First-principles data

With r2SCAN+rVV10, we obtain for CdC12N2H10Br2 in P-1 a V/N of 11.3 Å³/atom. Measurements on it find a volume of 11.89 Å³/atom (295 K, diffraction).
Calculations on Sr2MnGeSe5 in Cmc21 with r2SCAN+rVV10 yield a bulk modulus of 43 GPa.